Relaxed structures from a DFT study of Ti on Pb's site in PbSe (Fm-3m)

They can include metastable forms and reference structures, such as a clean host or a free molecule. Learned potentials proposed many of the starting structures, and made any amorphous part.

A periodic cell (Pb26Se27Ti, charge +2), relaxed in r2SCAN+rVV10 with forces of up to 0.16 eV/Å left:
54
Lattice="9.2109 0 -9.2109 0 9.2109 -9.2109 9.2109 9.2109 0" pbc="T T T"
Se 9.209 9.2 -15.739
Se 12.289 12.273 -15.354
Pb 15.351 12.295 -15.357
Se 15.373 15.358 -15.385
Pb 9.218 6.153 -15.348
Pb 12.303 15.338 -15.338
Se 9.196 6.152 -12.271
Se 6.145 9.206 -12.285
Pb 9.216 9.217 -12.32
Se 12.26 9.21 -12.266
Se 9.199 12.264 -12.272
Pb 12.282 12.297 -12.289
Se 15.348 12.263 -12.292
Pb 15.343 15.332 -12.299
Se 12.256 15.359 -12.267
Ti 9.205 0.01 -9.207
Se 9.215 2.617 -9.222
Pb 6.157 3.059 -9.216
Pb 12.265 3.062 -9.214
Pb 3.079 6.147 -9.211
Se 6.16 6.149 -9.235
Pb 9.221 6.184 -9.206
Se 12.26 6.154 -9.205
Se 2.679 9.201 -9.232
Pb 6.107 9.219 -9.209
Se 9.215 9.218 -9.219
Pb 12.323 9.214 -9.213
Se 15.733 9.201 -9.215
Se 6.158 12.269 -9.232
Pb 9.209 12.271 -9.216
Se 12.268 12.268 -9.203
Se 9.213 15.818 -9.221
Se 6.166 3.06 -6.168
Pb 9.214 3.053 -6.164
Se 9.227 6.151 -6.171
Se 6.158 9.21 -6.166
Se 12.28 9.211 -6.152
Se 9.229 12.271 -6.163
Pb 6.131 0 -6.129
Pb 3.09 3.089 -6.127
Pb 6.149 6.126 -6.138
Se 3.074 6.155 -6.146
Pb 3.078 9.216 -6.136
Pb 9.21 9.214 -6.104
Pb 3.095 0 -3.094
Pb 0.001 3.063 -3.062
Se 3.051 3.058 -3.051
Pb 6.13 3.085 -3.09
Pb 3.079 6.125 -3.068
Se 6.136 6.146 -3.082
Pb 9.217 6.15 -3.067
Pb 6.135 9.208 -3.079
Se 9.224 9.204 -2.687
Pb 6.15 6.153 -0.002

A periodic cell (Pb26Se27Ti, charge +1, atomic moments summing to 0.9 μB), relaxed in r2SCAN+rVV10 with forces of up to 0.13 eV/Å left:
54
Lattice="9.2109 0 -9.2109 0 9.2109 -9.2109 9.2109 9.2109 0" pbc="T T T"
Se 9.228 9.212 -15.638
Pb 9.219 12.264 -15.369
Se 12.283 12.279 -15.357
Se 15.376 15.358 -15.383
Pb 12.303 15.354 -15.34
Se 9.194 6.144 -12.276
Pb 3.064 9.211 -12.273
Se 6.138 9.204 -12.29
Pb 9.207 9.212 -12.322
Se 12.255 9.209 -12.265
Se 9.195 12.27 -12.271
Pb 12.28 12.284 -12.28
Se 15.349 12.268 -12.291
Pb 15.346 15.346 -12.296
Se 12.255 15.357 -12.266
Se 9.213 2.654 -9.216
Se 6.153 6.141 -9.235
Pb 3.063 6.164 -9.207
Pb 9.219 6.192 -9.209
Se 12.264 6.15 -9.204
Se 2.783 9.217 -9.201
Pb 6.103 9.212 -9.223
Se 9.212 9.218 -9.215
Pb 12.327 9.215 -9.206
Se 15.636 9.209 -9.232
Pb 3.064 12.267 -9.21
Se 6.16 12.269 -9.235
Pb 9.214 12.259 -9.215
Se 12.265 12.277 -9.203
Pb 15.368 12.262 -9.218
Se 9.209 15.752 -9.217
Ti 9.211 18.414 -9.216
Pb 6.155 0 -6.154
Se 6.167 3.06 -6.172
Se 9.227 6.149 -6.164
Pb 0.011 6.16 -6.152
Se 6.168 9.209 -6.172
Se 9.229 12.273 -6.165
Pb 3.088 3.076 -6.131
Pb 6.153 6.138 -6.147
Se 3.071 6.15 -6.146
Pb 3.092 9.211 -6.127
Pb 9.223 9.215 -6.101
Se 12.281 9.214 -6.148
Pb 6.149 12.284 -6.149
Se 3.046 3.061 -3.054
Pb 6.132 3.068 -3.087
Pb 3.072 6.138 -3.066
Se 6.138 6.139 -3.079
Pb 9.214 6.164 -3.052
Pb 6.129 9.211 -3.09
Pb 9.21 12.264 -3.062
Se 9.195 9.213 -2.803
Pb 6.159 6.16 -0.003

A periodic cell (Pb26Se27Ti, charge +2), relaxed in HSE06:
54
Lattice="9.2109 0 -9.2109 0 9.2109 -9.2109 9.2109 9.2109 0" pbc="T T T"
Se 9.205 9.205 -15.778
Pb 9.218 6.157 -15.357
Se 12.286 12.27 -15.356
Pb 15.348 12.296 -15.352
Se 15.374 15.361 -15.386
Pb 12.303 15.335 -15.338
Se 9.195 6.151 -12.269
Pb 3.089 9.211 -12.298
Se 6.14 9.207 -12.289
Pb 9.218 9.216 -12.298
Se 12.256 9.21 -12.264
Se 9.199 12.264 -12.268
Pb 12.287 12.297 -12.291
Se 15.351 12.262 -12.29
Pb 15.343 15.331 -12.298
Pb 9.219 15.369 -12.269
Se 12.254 15.363 -12.266
Se 9.214 2.573 -9.221
Pb 6.159 3.057 -9.215
Se 6.16 6.148 -9.234
Pb 3.071 6.154 -9.212
Pb 9.221 6.205 -9.206
Se 12.257 6.154 -9.205
Se 2.646 9.205 -9.233
Pb 6.127 9.217 -9.208
Se 9.215 9.215 -9.217
Pb 12.303 9.213 -9.216
Se 15.769 9.208 -9.211
Pb 9.21 12.243 -9.216
Se 6.161 12.267 -9.23
Se 12.266 12.27 -9.202
Se 9.213 15.848 -9.22
Se 6.168 3.057 -6.17
Pb 9.213 3.052 -6.165
Se 9.224 6.153 -6.174
Se 6.163 9.21 -6.169
Se 9.228 12.271 -6.164
Pb 6.134 -0.001 -6.133
Pb 3.091 3.092 -6.127
Pb 6.145 6.126 -6.135
Se 3.071 6.156 -6.148
Pb 3.076 9.213 -6.141
Pb 9.209 9.213 -6.125
Se 12.284 9.214 -6.148
Pb 0.003 3.06 -3.059
Se 3.048 3.056 -3.051
Pb 6.129 3.088 -3.088
Pb 3.082 6.126 -3.073
Se 6.138 6.149 -3.081
Pb 6.141 9.209 -3.075
Se 9.225 9.208 -2.658
Pb 3.053 3.057 -0.005
Pb 6.159 6.16 0.001
Ti 9.208 9.212 -0.004

A periodic cell (Pb26Se27Ti, charge +1, net moment 1 μB), relaxed in HSE06:
54
Lattice="9.2109 0 -9.2109 0 9.2109 -9.2109 9.2109 9.2109 0" pbc="T T T"
Se 9.224 9.209 -15.651
Pb 9.223 6.169 -15.365
Pb 6.16 9.211 -15.369
Pb 9.22 12.254 -15.374
Se 12.287 12.279 -15.354
Se 15.372 15.356 -15.382
Pb 12.302 15.351 -15.34
Se 9.194 6.148 -12.272
Pb 3.061 9.212 -12.268
Se 6.141 9.205 -12.286
Pb 9.207 9.213 -12.324
Se 12.249 9.21 -12.26
Se 9.196 12.267 -12.267
Pb 12.284 12.284 -12.283
Se 15.345 12.27 -12.294
Pb 15.346 15.346 -12.295
Se 12.258 15.357 -12.269
Se 9.209 2.612 -9.219
Se 6.158 6.147 -9.235
Pb 3.063 6.169 -9.207
Pb 9.22 6.219 -9.208
Se 12.26 6.154 -9.205
Se 2.777 9.209 -9.207
Pb 6.104 9.213 -9.223
Se 9.212 9.216 -9.217
Pb 12.329 9.214 -9.204
Se 15.642 9.21 -9.229
Pb 9.215 12.226 -9.213
Pb 3.055 12.255 -9.21
Se 6.16 12.266 -9.233
Se 12.261 12.272 -9.203
Pb 15.373 12.255 -9.218
Se 9.211 15.801 -9.218
Se 6.163 3.062 -6.169
Se 9.224 6.153 -6.171
Se 6.172 9.209 -6.178
Se 12.279 9.214 -6.152
Se 9.227 12.272 -6.167
Pb 3.089 3.077 -6.13
Se 3.074 6.149 -6.144
Pb 6.149 6.139 -6.142
Pb 3.085 9.213 -6.135
Pb 9.225 9.215 -6.099
Pb 6.146 12.283 -6.145
Se 3.048 3.063 -3.056
Pb 6.133 3.072 -3.085
Pb 3.076 6.14 -3.069
Se 6.133 6.14 -3.084
Pb 9.214 6.171 -3.05
Pb 6.135 9.21 -3.082
Pb 9.211 12.256 -3.056
Se 9.198 9.21 -2.79
Pb 6.166 6.17 -0.004
Ti 9.211 9.208 -0.007

A periodic cell (Pb26Se27Ti), relaxed in HSE06:
54
Lattice="9.2109 0 -9.2109 0 9.2109 -9.2109 9.2109 9.2109 0" pbc="T T T"
Se 9.257 9.244 -15.608
Pb 12.235 9.206 -15.374
Se 12.326 12.295 -15.298
Se 15.401 15.367 -15.333
Pb 9.156 9.201 -12.389
Pb 15.286 9.21 -12.336
Pb 12.234 12.285 -12.289
Se 15.375 12.275 -12.252
Pb 18.372 12.256 -12.26
Pb 15.297 15.32 -12.323
Se 9.215 6.156 -12.236
Se 6.183 9.203 -12.24
Se 12.314 9.219 -12.225
Se 9.215 12.291 -12.24
Se 12.291 15.366 -12.222
Pb 6.079 9.202 -9.258
Pb 9.168 12.202 -9.25
Se 9.249 2.621 -9.168
Pb 12.223 3.069 -9.218
Pb 9.183 6.097 -9.238
Se 6.188 6.158 -9.199
Se 12.327 6.176 -9.155
Ti 0.031 9.188 -9.22
Se 9.221 9.191 -9.2
Pb 12.23 9.207 -9.231
Se 15.828 9.224 -9.167
Se 2.765 9.251 -9.16
Pb 15.37 12.247 -9.249
Se 6.178 12.289 -9.201
Se 12.314 12.296 -9.153
Pb 12.238 15.357 -9.229
Se 9.276 15.822 -9.144
Pb 9.187 3.058 -6.198
Pb 6.106 6.119 -6.172
Pb 9.172 9.201 -6.199
Pb 15.344 9.201 -6.196
Pb 6.117 12.284 -6.18
Pb 12.255 12.276 -6.154
Pb 9.178 15.347 -6.179
Se 6.192 3.08 -6.121
Pb 12.259 6.139 -6.148
Se 3.116 6.171 -6.088
Se 9.258 6.174 -6.091
Se 6.196 9.221 -6.105
Se 12.334 9.236 -6.084
Se 9.262 12.291 -6.099
Pb 6.087 3.075 -3.115
Pb 3.032 6.119 -3.093
Pb 9.165 6.133 -3.071
Pb 12.233 9.201 -3.059
Se 3.084 3.078 -3.011
Se 6.159 6.143 -3.046
Se 9.258 9.228 -2.596
Pb 6.139 6.138 -0.034

A periodic cell (Pb26Se27Ti, net moment 2 μB), relaxed in HSE06:
54
Lattice="9.2109 0 -9.2109 0 9.2109 -9.2109 9.2109 9.2109 0" pbc="T T T"
Ti 9.244 9.219 -18.391
Se 9.274 9.23 -15.562
Pb 12.264 9.211 -15.362
Se 12.333 12.295 -15.296
Se 15.417 15.364 -15.332
Pb 9.156 9.2 -12.372
Pb 12.242 6.133 -12.309
Pb 15.303 9.206 -12.321
Pb 12.237 12.278 -12.305
Pb 15.294 15.34 -12.33
Se 9.229 6.152 -12.217
Se 6.184 9.208 -12.236
Se 12.296 9.217 -12.2
Se 9.23 12.275 -12.222
Se 15.381 12.277 -12.248
Se 12.297 15.365 -12.211
Pb 9.163 6.171 -9.254
Pb 6.052 9.2 -9.26
Pb 9.163 12.19 -9.253
Pb 15.331 12.238 -9.258
Se 9.255 2.635 -9.161
Se 6.201 6.152 -9.189
Se 9.231 9.202 -9.183
Pb 12.283 9.206 -9.224
Se 15.708 9.21 -9.194
Se 6.194 12.273 -9.188
Se 12.309 12.29 -9.153
Pb 12.223 15.369 -9.233
Se 9.255 15.819 -9.162
Se 12.318 6.167 -9.149
Se 2.846 9.231 -9.146
Pb 9.176 3.044 -6.184
Pb 6.105 6.132 -6.172
Pb 12.258 6.134 -6.154
Pb 15.332 9.205 -6.208
Pb 6.107 12.277 -6.177
Pb 12.255 12.279 -6.158
Pb 9.18 15.367 -6.19
Se 6.201 3.075 -6.12
Se 3.123 6.166 -6.084
Se 9.269 6.166 -6.1
Se 6.219 9.218 -6.122
Pb 9.189 9.204 -6.136
Se 12.331 9.227 -6.088
Se 9.265 12.29 -6.107
Pb 6.08 3.065 -3.123
Pb 9.166 6.158 -3.084
Pb 12.207 9.207 -3.08
Pb 9.156 12.238 -3.086
Se 3.087 3.075 -3.006
Se 6.174 6.144 -3.034
Se 9.225 9.212 -2.709
Pb 3.022 3.048 -0.025
Pb 6.12 6.157 -0.037

A periodic cell (Pb26Se27Ti, charge +2), relaxed in DD-RSH-CAM:
54
Lattice="9.2109 0 -9.2109 0 9.2109 -9.2109 9.2109 9.2109 0" pbc="T T T"
Se 9.206 9.206 -15.784
Se 12.287 12.27 -15.356
Pb 15.35 12.296 -15.354
Se 15.376 15.362 -15.387
Pb 12.303 15.336 -15.338
Se 9.194 6.152 -12.268
Pb 3.088 9.211 -12.297
Se 6.141 9.207 -12.288
Pb 9.217 9.215 -12.3
Se 12.255 9.21 -12.262
Se 9.198 12.263 -12.267
Pb 12.286 12.296 -12.29
Se 15.351 12.261 -12.29
Pb 15.342 15.332 -12.299
Pb 9.217 15.367 -12.269
Se 12.253 15.363 -12.265
Se 9.214 2.571 -9.22
Pb 6.159 3.059 -9.216
Pb 12.264 3.059 -9.214
Se 6.161 6.149 -9.234
Pb 3.07 6.153 -9.21
Pb 9.221 6.201 -9.207
Se 12.256 6.155 -9.204
Se 2.641 9.206 -9.231
Pb 6.125 9.216 -9.21
Se 9.214 9.215 -9.217
Pb 12.306 9.213 -9.215
Se 15.775 9.208 -9.211
Pb 9.21 12.247 -9.216
Se 6.161 12.266 -9.231
Se 12.265 12.269 -9.201
Se 9.213 15.85 -9.22
Se 6.169 3.056 -6.172
Pb 9.215 3.054 -6.165
Se 9.225 6.154 -6.174
Se 6.165 9.21 -6.17
Se 9.229 12.27 -6.165
Pb 6.135 -0.001 -6.134
Pb 3.091 3.091 -6.127
Pb 6.146 6.127 -6.137
Pb 0.008 6.156 -6.147
Se 3.072 6.156 -6.148
Pb 3.079 9.213 -6.139
Pb 9.21 9.213 -6.123
Se 12.283 9.214 -6.148
Pb 0.002 3.061 -3.058
Pb 6.128 3.087 -3.089
Pb 3.081 6.126 -3.072
Se 6.137 6.149 -3.082
Pb 6.138 9.209 -3.077
Se 3.046 3.055 -3.05
Se 9.225 9.209 -2.652
Pb 6.159 6.157 -0.001
Ti 9.208 9.212 -0.004

A periodic cell (Pb26Se27Ti, charge +1, net moment 1 μB), relaxed in DD-RSH-CAM:
54
Lattice="9.2109 0 -9.2109 0 9.2109 -9.2109 9.2109 9.2109 0" pbc="T T T"
Se 9.224 9.209 -15.649
Pb 6.16 9.211 -15.369
Pb 9.221 12.257 -15.374
Se 12.288 12.279 -15.353
Se 15.373 15.356 -15.382
Pb 12.302 15.351 -15.339
Se 9.194 6.148 -12.271
Pb 3.061 9.212 -12.268
Se 6.14 9.205 -12.287
Pb 9.205 9.213 -12.326
Se 12.249 9.21 -12.259
Se 9.196 12.266 -12.267
Pb 12.283 12.284 -12.282
Se 15.345 12.27 -12.295
Pb 15.345 15.345 -12.296
Se 12.257 15.357 -12.268
Se 9.21 2.614 -9.219
Se 6.159 6.147 -9.235
Pb 3.063 6.167 -9.206
Pb 9.22 6.21 -9.209
Se 12.26 6.154 -9.204
Se 2.778 9.21 -9.207
Pb 6.101 9.213 -9.224
Se 9.212 9.216 -9.217
Pb 12.331 9.214 -9.203
Se 15.641 9.21 -9.229
Pb 9.215 12.235 -9.213
Pb 3.056 12.258 -9.209
Se 6.161 12.266 -9.233
Se 12.261 12.272 -9.203
Pb 15.373 12.258 -9.219
Se 9.211 15.8 -9.218
Se 6.164 3.062 -6.17
Pb 0.013 6.167 -6.154
Se 9.225 6.154 -6.17
Se 6.172 9.209 -6.178
Se 12.28 9.214 -6.15
Se 9.228 12.272 -6.167
Pb 3.089 3.078 -6.129
Se 3.075 6.149 -6.143
Pb 6.15 6.139 -6.143
Pb 3.087 9.213 -6.133
Pb 9.226 9.215 -6.098
Pb 6.147 12.283 -6.146
Se 3.048 3.063 -3.055
Pb 6.133 3.072 -3.086
Pb 3.075 6.14 -3.068
Se 6.132 6.141 -3.084
Pb 9.213 6.167 -3.051
Pb 6.133 9.209 -3.084
Pb 9.21 12.258 -3.056
Se 9.199 9.21 -2.791
Pb 6.165 6.167 -0.005
Ti 9.211 9.208 -0.007

A periodic cell (Pb26Se27Ti), relaxed in DD-RSH-CAM:
54
Lattice="9.2109 0 -9.2109 0 9.2109 -9.2109 9.2109 9.2109 0" pbc="T T T"
Se 9.257 9.239 -15.648
Pb 12.25 9.207 -15.358
Se 12.321 12.294 -15.302
Se 15.404 15.363 -15.343
Pb 9.156 9.199 -12.376
Se 6.172 9.202 -12.251
Pb 15.281 9.211 -12.339
Pb 12.237 12.29 -12.29
Se 15.367 12.273 -12.26
Pb 18.375 12.257 -12.268
Pb 15.296 15.322 -12.325
Se 9.203 6.14 -12.241
Se 12.305 9.216 -12.23
Se 9.204 12.288 -12.248
Se 12.282 15.361 -12.218
Pb 6.099 9.2 -9.257
Se 9.252 2.579 -9.164
Pb 12.238 3.075 -9.216
Se 6.184 6.143 -9.211
Pb 9.185 6.124 -9.235
Se 12.33 6.166 -9.155
Ti 0.042 9.203 -9.204
Se 2.728 9.245 -9.159
Se 9.226 9.2 -9.204
Pb 12.247 9.21 -9.224
Se 15.857 9.212 -9.18
Pb 9.179 12.224 -9.24
Se 6.169 12.284 -9.21
Se 12.313 12.297 -9.154
Pb 15.362 12.251 -9.246
Pb 12.242 15.355 -9.217
Se 9.262 15.865 -9.158
Pb 9.189 3.065 -6.182
Pb 6.108 6.119 -6.172
Pb 9.177 9.203 -6.192
Pb 15.343 9.207 -6.197
Pb 6.117 12.289 -6.176
Pb 9.19 15.348 -6.176
Se 6.19 3.079 -6.131
Pb 12.271 6.137 -6.135
Se 3.112 6.168 -6.091
Se 9.257 6.164 -6.09
Se 6.187 9.218 -6.114
Se 12.329 9.233 -6.084
Se 9.26 12.292 -6.101
Pb 12.266 12.283 -6.142
Pb 6.082 3.079 -3.12
Pb 3.031 6.12 -3.091
Pb 9.173 6.133 -3.067
Pb 12.231 9.206 -3.061
Se 3.072 3.077 -3.01
Se 6.156 6.144 -3.049
Se 9.245 9.214 -2.563
Pb 6.142 6.138 -0.028

A periodic cell (Pb26Se27Ti, net moment 2 μB), relaxed in DD-RSH-CAM:
54
Lattice="9.2109 0 -9.2109 0 9.2109 -9.2109 9.2109 9.2109 0" pbc="T T T"
Ti 9.241 9.216 -18.395
Se 9.264 9.227 -15.576
Pb 12.275 9.212 -15.351
Se 12.324 12.292 -15.303
Se 15.41 15.362 -15.341
Pb 9.162 9.201 -12.361
Pb 12.247 6.135 -12.299
Pb 15.306 9.206 -12.319
Pb 12.244 12.28 -12.296
Se 15.371 12.274 -12.257
Pb 15.301 15.342 -12.323
Se 9.22 6.148 -12.223
Se 6.174 9.207 -12.245
Se 12.283 9.215 -12.206
Se 9.22 12.269 -12.228
Se 12.287 15.362 -12.218
Pb 6.063 9.201 -9.254
Se 9.248 2.632 -9.169
Pb 12.242 3.052 -9.226
Se 6.197 6.148 -9.197
Pb 9.175 6.176 -9.243
Se 12.308 6.166 -9.155
Se 2.832 9.229 -9.155
Se 9.228 9.207 -9.188
Pb 12.301 9.211 -9.213
Se 15.69 9.207 -9.201
Pb 9.175 12.209 -9.243
Pb 15.34 12.243 -9.249
Se 6.188 12.268 -9.197
Se 12.298 12.286 -9.158
Pb 12.235 15.371 -9.221
Se 9.247 15.811 -9.17
Pb 9.186 3.049 -6.175
Pb 6.114 6.134 -6.167
Pb 15.34 9.207 -6.197
Pb 6.116 12.279 -6.17
Pb 9.191 15.368 -6.181
Se 6.194 3.072 -6.13
Pb 12.269 6.136 -6.143
Se 3.115 6.163 -6.09
Se 9.261 6.165 -6.111
Se 6.213 9.216 -6.136
Pb 9.2 9.208 -6.124
Se 12.32 9.225 -6.098
Se 9.259 12.286 -6.118
Pb 12.266 12.283 -6.146
Pb 6.086 3.067 -3.117
Pb 9.173 6.157 -3.076
Pb 12.218 9.209 -3.07
Pb 9.165 12.243 -3.077
Se 3.076 3.072 -3.011
Se 6.163 6.141 -3.043
Se 9.218 9.208 -2.725
Pb 6.129 6.157 -0.03
